According to r²SCAN+rVV10, As2Se3 (R-3m) has a calculated direct gap Eg^dir of 0.57 eV. Experimentally, As2Se3 (phase not stated) has a smallest direct gap of 2.2 eV (single crystal, optical absorption and photoconduction).

At the r²SCAN level, CaLaO(BO3) (Pnma) shows a calculated direct gap Eg^dir of 4.38 eV.

At the r²SCAN level, RbVO2(SO4)·3H2O (P2_1) shows a calculated direct gap Eg^dir of 3.33 eV.

At the r²SCAN level, BaCaTi2N4 (P4mm) shows a calculated direct gap Eg^dir of 1.17 eV.

According to r²SCAN, SiO2 (C222_1) has a calculated direct gap Eg^dir of 6.33 eV. When SiO2 (P42/mnm) is measured, the optical gap is 8.75 eV (single crystal, 290 K, optical absorption threshold).

At the r²SCAN+U level, Ca2MnHfO6 (P2_1/c) shows a calculated direct gap Eg^dir of 2.64 eV and a calculated band gap with SOC of 2.60 eV.

At the r²SCAN level, Cu3TaTeSe3 (R3m) shows a calculated direct gap Eg^dir of 2.07 eV and a calculated band gap with SOC of 1.50 eV.

According to r²SCAN+U, Rb2KCrF6 (I4/m) has a calculated direct gap Eg^dir of 4.07 eV.

According to r²SCAN, LiBa2Fe2N3 (C2/c) has a calculated direct gap Eg^dir of 0.77 eV.

At the r²SCAN level, Ge shows a calculated direct gap Eg^dir of 0.37 eV.

At the r²SCAN level, Na2CaP4O12 (P4/nbm) shows a calculated direct gap Eg^dir of 6.35 eV.

According to r²SCAN, Ca3P6O6N8 (P-3) has a calculated direct gap Eg^dir of 4.87 eV.

According to r²SCAN+U, ZrWO4 (I4_1/amd) has a calculated direct gap Eg^dir of 3.07 eV and a calculated band gap with SOC of 2.74 eV.

At the r²SCAN+rVV10 level, NaSrP (P-62m) shows a calculated direct gap Eg^dir of 1.75 eV.

According to r²SCAN, Mg2ZnN2 (C2/m) has a calculated direct gap Eg^dir of 1.07 eV.

At the r²SCAN level, alpha-HfW2O8 shows a calculated direct gap Eg^dir of 4.47 eV and a calculated band gap with SOC of 4.33 eV.

According to r²SCAN, K2PbO3 (P6_3/mcm) has a calculated direct gap Eg^dir of 1.79 eV and a calculated band gap with SOC of 1.70 eV.

According to r²SCAN+U, CoTe6O13 (P-1) has a calculated direct gap Eg^dir of 3.24 eV and a calculated band gap with SOC of 3.15 eV.

According to r²SCAN, LiScS2 (R-3m) has a calculated direct gap Eg^dir of 2.79 eV.

According to r²SCAN+U, La3Mn2Sb3O14 (R-3m) has a calculated direct gap Eg^dir of 1.59 eV and a calculated band gap with SOC of 1.59 eV.

At the r²SCAN+U level, FeSO3 (R-3) shows a calculated direct gap Eg^dir of 3.34 eV.

At the r²SCAN+U level, NdCrO4 (I4_1/amd) (remark: 4f levels left out) shows a calculated direct gap Eg^dir of 0.46 eV.

At the r²SCAN level, Y2Bi2O7 (Cm) shows a calculated direct gap Eg^dir of 2.07 eV and a calculated band gap with SOC of 1.92 eV.

According to r²SCAN, KZn2(BO3)Br2 (R32) has a calculated direct gap Eg^dir of 4.52 eV. As measured, KZn2(BO3)Br2 (R32) has an optical gap of 5.93 eV (UV absorption).

According to r²SCAN+U, Sr2FeO3Cl (P4/nmm) has a calculated direct gap Eg^dir of 2.88 eV.

At the r²SCAN+U level, CaNi2TeO6 (R3) shows a calculated direct gap Eg^dir of 2.98 eV and a calculated band gap with SOC of 2.88 eV.

According to r²SCAN, Ba3HfZr2O9 (P-3m1) has a calculated direct gap Eg^dir of 4.05 eV and a calculated band gap with SOC of 3.81 eV.

At the r²SCAN level, RuP2O7 (P-1) shows a calculated direct gap Eg^dir of 0.67 eV.

According to r²SCAN, Ba2SrSc2O6 (I4/mmm) has a calculated direct gap Eg^dir of 3.03 eV.

At the r²SCAN level, Sr2GaNbO6 (I4/m) shows a calculated direct gap Eg^dir of 3.90 eV. In experiments on it, the band gap is 3.8 eV (powder, diffuse reflectance).

At the r²SCAN+U level, Sr4Mn3O8Cl2 (I4/mmm) shows a calculated direct gap Eg^dir of 0.82 eV.

At the r²SCAN+U level, (NH4)2NaFeF6 (Fm-3m) shows a calculated direct gap Eg^dir of 3.90 eV.